At the HSE06 hybrid DFT level, the (100) face of tetragonal ZrO2 (3.6 Å thick layer) shows a computed minimum direct band gap of 5.255 eV. Experimentally, ZrO2 (tetragonal, P42/nmc) has a smallest direct gap of 5.87 eV (film, nanostructure, 5 nm layers in Al2O3 nanolaminate, Al2O3 absorption subtracted, optical transmission and reflection).
At the DFT-LDA level, the (11-20) face of hexagonal LiBC [#194] (8.2 Å thick layer) shows a computed minimum direct band gap of 1.195 eV.
According to r2SCAN+rVV10, a two-dimensional (2D) nanosheet of monoclinic TiSn3Se8 [#10] (2-layer) has a computed minimum direct band gap of 0.400 eV.
According to DFT (PBE), PdP2 [C2/c] has a computed minimum direct band gap of 0.712 eV.
According to LAK, the (11-20) face of trigonal In2NP [#156] (3.9 Å thick layer) has a computed minimum direct band gap of 1.968 eV.
At the HSE06 hybrid DFT level, the (010) face of monoclinic YSc2AlN4 [#8] (7.9 Å thick layer) shows a computed minimum direct band gap of 1.563 eV.
At the PW91 level, wurtzite SnC shows a computed minimum direct band gap of 1.221 eV.
According to HSE06@PBE, the (010) face of orthorhombic In3P2As [#44] (18.9 Å thick layer) has a computed minimum direct band gap of 1.189 eV.
According to LDA (VWN), a thin (001)-oriented layer of AgCl (~11 Å thick, outermost Ag replaced by Na) has a computed minimum direct band gap of 3.015 eV.
At the rev-vdW-DF2 level, a two-dimensional (2D) nanosheet of rhombohedral GeSb2Te4 [#160] (1 layer thick) shows a computed minimum direct band gap of 0.557 eV.
At the DFT (PBEsol) level, monoclinic HfPtSSe3 [#8] shows a computed minimum direct band gap of 0.900 eV.
According to HSE06@PBE, the (10-10) surface of CsICl2 [R-3m] (7.2 Å film) has a computed minimum direct band gap of 3.351 eV.
According to HSE06@PBE, the (100) face of orthorhombic SiO2 [#33] (10.3 Å thick layer) has a computed minimum direct band gap of 4.168 eV. In the lab, bulk SiO2 (P42/mnm) shows an optical gap of 8.75 eV (single crystal, 290 K, optical absorption threshold).
According to r2SCAN meta-GGA, the (11-20) face of rhombohedral ordered Cd0.5Zn0.5Se [#160] (4.2 Å thick layer) has a computed minimum direct band gap of 2.491 eV. In the lab, bulk Cd0.5Zn0.5Se (alloy, F-43m) shows a band gap of 2.1 eV (experimental value quoted from Adachi's 2009 compilation).
At the PBEsol+D3 level, the (100) face of orthorhombic Ga3P2As [#44] (3.9 Å thick layer) shows a computed minimum direct band gap of 1.944 eV.
According to DFT-LDA, a sheet of 3R-MoS2 [R3m] (2 layers) has a computed minimum direct band gap of 1.704 eV.
At the PBE0@PBE level, a two-dimensional (2D) nanosheet of monoclinic HfSn2Se6 [#12] (2-layer) shows a computed minimum direct band gap of 2.176 eV.
At the HSE06@PBE level, a thin (100)-oriented layer of HfO2 (with a thickness of about 12 Å) shows a computed minimum direct band gap of 5.987 eV.
At the r2SCAN meta-GGA level, a two-dimensional (2D) nanosheet of rhombohedral BiSbSe3 [#160] (3-layer) shows a computed minimum direct band gap of 0.414 eV.
According to DFT (PBEsol), the (11-20) face of trigonal Mg2AsI [#156] (4.1 Å thick layer) has a computed minimum direct band gap of 1.860 eV.
According to DFT-LDA, the (100) face of orthorhombic ordered Si2.5Ge1.5C [#44] (3.5 Å thick layer) has a computed minimum direct band gap of 0.719 eV.
At the HSE03 level, a thin (11-20)-oriented layer of AlBN2 (parent-cubic {110} orientation, thickness of about 7 Å, with replacement of the outermost aluminum by scandium) shows a computed minimum direct band gap of 2.177 eV.
At the HSE06@PBE level, a two-dimensional (2D) nanosheet of rhombohedral SnZnSSe [#160] (3-layer) shows a computed minimum direct band gap of 1.759 eV.
According to GLLB-SC, the (0001) face of β-Si3N4 [#176] (5.9 Å thick layer) has a computed minimum direct band gap of 4.709 eV. Experimentally, bulk Si3N4 (γ, spinel, Fd-3m) has a band gap of 5.05 eV.